First-principles data

| crystal | space group | system | functional | remark | net spin moment [μ_B/atom] | observed |
|---|---|---|---|---|---|---|
| ferrous selenide | Cmme | at 4 GPa | rev-vdW-DF2 | - | 0.00 | - |
| CoNiB | Ima2 | +1.6% biaxial strain in the (001) plane, other dimensions held | DFT (PBEsol) | - | 0.16 | - |
| inverse Heusler Mn₂CoGe | - | - | DFT (LDA) | doubtful | 0.74 | saturation moment per atom 0.7475 μB (polycrystal, 5 K, SQUID) |
| Ti₃Co₃GeSi₂ | P-62m | -1% uniaxial strain along [1-100] | DFT (PBE) | - | 0.00 | - |
| Cu₂SiO₄ | I4₁/amd | +1.5% uniaxial strain along [001] | DFT (PBE) | - | 0.28 | - |
| Fe₃Co | Cmmm | - | DFT (PBE) | - | 2.30 | Fe0.75Co0.25 (alloy, Im-3m): saturation moment per atom 2.45 μB (magnetization) |
| VSnSe₄ | - | freestanding sheet, +0.75% biaxial strain in its plane | optB86b-vdW | - | 0.14 | - |
| Sr₄Mn₆O₁₈I | I23 | - | PBE+U | - | 0.45 | - |